DFT results

Task: estimate the SevenNet-l3i5+D3(BJ) (machine-learned potential) result for cubic perovskite lanthanum aluminum oxide.
Answer: structural energy difference relative to the Imma form 5.03 meV atom⁻¹

Q: What does DFT (PBEsol) give for GaInO3 (R3c, #161) (+0.8% uniaxial deformation along [11-20])?
A: The average Poisson strain is -0.265 %.

Task: estimate the MACE-MPA-0 (machine-learned potential) result for AlGaNSb (R3m, #160) (remark: doubtful: it relaxed to a cell whose proportions differ from the given one's by over 8%).
Answer: V/N 18.5 Å^3/atom

Task: estimate the r2SCAN+rVV10 result for Co3GeSi4 (R3, #146).
Answer: density of states within about 0.2 eV of the Fermi energy 0.605 states/eV per atom

Q: What does revPBE give for In2Li (P-3m1, #164) (remark: doubtful: the k-mesh, or the interpolation on it, may be too coarse)?
A: The density of states within about 0.2 eV of the Fermi energy is 0.307 states/eV per atom and the average v_F is 9.361 10⁵ m/s.

Q: What does DFT-LDA give for a nanosheet of GeSe (germanium monoselenide)?
A: The lowest optical phonon frequency at Γ (imaginary shown as negative) is 70.51 cm^-1.

Q: What does MACE-MPA-0 (machine-learned potential) give for Zn3Cd2Mg3O8 (P3m1, #156) (+1.5% uniaxial deformation along [1-100])?
A: The E_strained − E_unstrained is 0.893 meV atom⁻¹ and the uniaxial stress σ (positive in tension) is 1.445 GPa.

Q: What does DFT (PBEsol) give for InSc4N5 (I4/mmm, #139) ([110] axis strained by +3%, remaining dimensions unchanged) (remark: doubtful: the gap is so narrow that the bands may be crossed or inverted)?
A: The theoretical electronic band gap is 0.12 eV.

Task: estimate the DFT (PBEsol) result for InAl3N4 (R-3m, #166) (at a pressure of 20 GPa).
Answer: V/N 8.7 Å^3/atom

Task: estimate the DFT (PBEsol) result for MnAl (manganese aluminum) (Pm-3m, #221) (shear strain of +1.5% between the [110] and [001] directions).
Answer: net magnetic moment μ 0.93 μ_B/atom

Task: estimate the DFT (PBE) result for BiK6As (P4/mmm, #123).
Answer: elastic constant C33 15.81 GPa, elastic constant C44 11.89 GPa, Poisson's ratio (Voigt–Reuss–Hill average) 0.285, longitudinal sound velocity v_l (polycrystalline) 2.730 km s⁻¹, v_t (polycrystal) 1.497 km s⁻¹ and θ_D from the mean sound velocity 147.8 K

Task: estimate the PET-OMat-S (machine-learned potential) result for HfZrSe4 (I-4m2) (+1.5% biaxial strain in the (001) plane).
Answer: E_strained − E_unstrained 6.481 meV atom⁻¹ and ⟨σ_∥⟩ (tension positive) 2.479 GPa

Q: What does PET-OMat-S (machine-learned potential) give for GaYP2 (P3m1, #156)?
A: The lowest optical phonon frequency at Γ (imaginary shown as negative) is 23.60 cm^-1.

Task: estimate the DFT (PBE) result for K3PS4 (I-42m).
Answer: theoretical direct gap E_g,dir 2.628 eV

Task: estimate the DFT (PBEsol) result for LuNbO4 (lutetium niobate) (P-4m2, #115).
Answer: V/N 11.1 Å^3/atom

Q: What does DFT (r2SCAN) give for MgAl2CSi (P3m1) (at 3 GPa)?
A: The V/N is 14.6 Å^3/atom.

Q: What does DFT (PBEsol) give for MnCoP (P-62m, #189)?
A: The length of lattice vector a is 5.769 Å, the cell parameter along the c axis is 3.388 Å, the ρ_calc is 7.390 g/cm³, the ⟨d_NN⟩ is 2.245 Å, the shortest center-to-vertex distance in the Co coordination polyhedron is 2.183 Å and the maximum first-shell bond length around cobalt is 2.245 Å.

Task: estimate the r2SCAN+rVV10 result for h-boron nitride (P6_3/mmc, #194) ((0001)-plane biaxial strain: +3%, cell clamped out of plane).
Answer: E_strained − E_unstrained 51.54 meV atom⁻¹ and ⟨σ_∥⟩ (tension positive) 29.45 GPa

Task: estimate the PBEsol+SOC result for breithauptite (nickel antimonide) (P6_3/mmc, #194) (+2% (0001) biaxial strain).
Answer: density of states within about 0.2 eV of the Fermi energy 0.574 states/eV per atom and average v_F 5.480 10⁵ m/s

Task: estimate the PBE0@PBE result for GaS (R3m) (+3.6% uniaxial strain along [0001]).
Answer: theoretical direct gap E_g,dir 3.441 eV
When unstrained GaS (P63/mmc) is measured, the smallest direct gap is 2.8 eV (298 K, approximate one-photon absorption edge).

Task: estimate the DFT (PBE) result for PrMn3NiC (P6/mmm).
Answer: ΔH_f -0.01 eV per atom

Task: estimate the SevenNet-0+D3(BJ) (machine-learned potential) result for ZrLa2SrO6 (P2_1/c, #14).
Answer: lowest optical phonon frequency at Γ (imaginary shown as negative) 70.78 cm^-1

Task: estimate the DFT (PBE) result for a nanosheet of In8Te4Se3S (biaxial strain ε_∥ = +3%).
Answer: directional harmonic mean hole mass ⟨1/m_h*⟩⁻¹ 1.728 m_0, E_strained − E_unstrained 11.09 meV atom⁻¹ and avg. in-plane σ_2D (tension > 0) 1.493 N/m

Q: What does RPBE give for ZnO (P42/mnm) (+1% uniaxial strain along [001])?
A: The V/N is 13.5 Å^3/atom.
Measurements on unstrained ZnO (P63mc) find a volume of 11.90 Å³/atom (298 K, diffraction).

Q: What does HSE06@PBE give for ε-indium monoselenide (P-6m2, #187) ((0001)-plane biaxial strain: -2.4%, cell clamped out of plane)?
A: The theoretical electronic band gap is 1.27 eV.
Measurements on unstrained InSe (P-6m2) find a band gap of 1.31 eV (4 K, near-band-edge photoluminescence peak).

Q: What does DFT (PBE) give for MgSrSe2 (R-3m, #166) (remark: without LO-TO splitting)?
A: The highest phonon wavenumber at q = 0 (without LO–TO splitting) is 245 cm^-1.

Q: What does DFT (PBEsol) give for Sr2PbO4 (Pbam) (-1.5% uniaxial strain along [100])?
A: The V/N is 15.5 Å^3/atom.
Experimentally, unstrained Sr2PbO4 (Pbam) has a volume of 15.47 Å³/atom (diffraction).

Task: estimate the DFT (PBE) result for Cu3Co2 (R-3m, #166) ((0001)-plane biaxial strain: +1%, cell clamped out of plane).
Answer: theoretical electronic band gap 0.00 eV

Q: What does PET-MAD-S 1.6 (machine-learned potential) give for 18R-zinc(II) sulfide (R3m, #160) (+0.5% uniaxial deformation along [0001])?
A: The V/N is 19.6 Å^3/atom.
When unstrained ZnS (4-layer polytype, P63mc) is measured, the volume is 19.81 Å³/atom (diffraction).

Task: estimate the DFT (PBE) result for Mo3Nb2TiN6 (P3m1, #156) (shear strain of +4.5% between the [11-20] and [1-100] directions).
Answer: density of states within about 0.4 eV of the Fermi energy 0.427 states/eV per atom

Q: What does rev-vdW-DF2 give for PbMgO2 (P4mm, #99)?
A: The ΔH_f is -1.80 eV per atom.

Task: estimate the DFT-LDA result for Co3FeS8 (R-3, #148) (-2% (0001) biaxial strain).
Answer: density of states within about 0.4 eV of the Fermi energy 0.587 states/eV per atom, spin polarization P close to the Fermi level 24.12 % and maximum atom-resolved spin moment 0.601 Bohr magnetons